We ran SevenNet-0 (machine-learned potential) on AuLi$_2$KO$_2$ [I4mm] (+0.5% axial strain in the [110] direction) and found that its mean atomic volume is 15 A^3/atom.
We ran PET-OMat-S+D3(BJ) (machine-learned potential) on SnSiC$_2$ [P6$_3$mc] and found that its mean atomic volume is 13 A^3/atom.
When Pd$_2$GeSi [Pmn2$_1$] is calculated with PET-OMat-S (machine-learned potential), the mean atomic volume is 16 A^3/atom.
When GaInSb$_2$ [P3m1] is calculated with DFT-PBE, the mean atomic volume is 33 A^3/atom.
When monoclinic TaLaO$_4$ [P2$_1$/c] is calculated with PET-OMAD-S (machine-learned potential) (remark: doubtful: it relaxed to a cell whose proportions differ from the given one's by over 8%), the mean atomic volume is 14 A^3/atom. In the lab, it shows a volume of 13.58 Å³/atom (diffraction).
When RhRu$_5$ [P-3m1] (+2.4% equibiaxial strain in (0001)) is calculated with PET-OMat-S (machine-learned potential), the mean atomic volume is 14 A^3/atom.
When hexagonal InGdO$_3$ is calculated with PBE+U, the mean atomic volume is 15 A^3/atom. In experiments on it, the volume is 14.27 Å³/atom (273 K, diffraction).
We ran DFT-PBE on TiTa$_2$Si$_6$ [C222] and found that its mean atomic volume is 15 A^3/atom.
When ZnPbS$_2$ [P3m1] is calculated with PBE+U, the mean atomic volume is 26 A^3/atom.
We ran DFT-r2SCAN on Fe [I-43m] and found that its mean atomic volume is 12 A^3/atom. Experimentally, Fe (Im-3m) has a volume of 11.78 Å³/atom (298 K, diffraction).
We ran DFT-PBEsol on MnPt [P4/mmm] (-1% equibiaxial strain in (110)) (remark: not the ground state) and found that its mean atomic volume is 14 A^3/atom. In the lab, unstrained MnPt (P4/mmm) shows a volume of 14.66 Å³/atom (diffraction).
We ran DFT-PBE on Zn$_3$Hg$_5$S$_7$Se [P3m1] (-1% equibiaxial strain in (11-20)) and found that its mean atomic volume is 25 A^3/atom.